First-principles data

Calculations on Ti8Pt8Si7Sb [F-43m] with DFT (r2SCAN) yield an average volume per atom of 17.2 Å^3/atom.

Calculations on monoclinic CaS2Sn [P2_1/m, no. 11] with HSE06+D3 yield an average volume per atom of 22.8 Å^3/atom.

With hybrid DFT (HSE06), we obtain for cubic BaHfNaO6Sb [F-43m, no. 216] an average volume per atom of 13.3 Å^3/atom.

Calculations on hexagonal Pd6TaTi [P6_3/mmc, no. 194] with DFT (r2SCAN) yield an average volume per atom of 15.0 Å^3/atom.

With DFT (r2SCAN), we obtain for cubic NiV3 [Pm-3n, no. 223] an average volume per atom of 12.5 Å^3/atom.

With DFT (r2SCAN), we obtain for tetragonal As3Ba2La7S2Se4 [I4/mmm, no. 139] an average volume per atom of 29.7 Å^3/atom.

Calculations on Co7Si18 [C2/m] with DFT (r2SCAN) yield an average volume per atom of 13.1 Å^3/atom.

Calculations on monoclinic N2TaW [C2/m, no. 12] with DFT (r2SCAN) yield an average volume per atom of 11.6 Å^3/atom.

With DFT (r2SCAN), we obtain for triclinic O25VW8 [P-1, no. 2] an average volume per atom of 13.7 Å^3/atom.

With r2SCAN+D4, we obtain for monoclinic MoRhTe4 [C2/m, no. 12] an average volume per atom of 25.1 Å^3/atom.

With DFT (r2SCAN), we obtain for hexagonal N2NaW [P6_3/mmc, no. 194] an average volume per atom of 11.0 Å^3/atom.

With HSEsol, we obtain for Na2Si25C24H15I [P1] an average volume per atom of 12.1 Å^3/atom.

With DFT (r2SCAN), we obtain for orthorhombic BaLu2S4 [Pnma, no. 62] an average volume per atom of 24.6 Å^3/atom. Experimentally, BaLu2S4 (Pnma) has a volume of 24.44 Å³/atom (293 K, diffraction).

With DFT (r2SCAN), we obtain for InGaP2 [P-42c] an average volume per atom of 22.9 Å^3/atom.

With DFT (r2SCAN), we obtain for rhombohedral N2NaV [R32, no. 155] an average volume per atom of 15.7 Å^3/atom.

With DFT (r2SCAN), we obtain for monoclinic CaGeHfO5 [C2/c, no. 15] an average volume per atom of 13.3 Å^3/atom.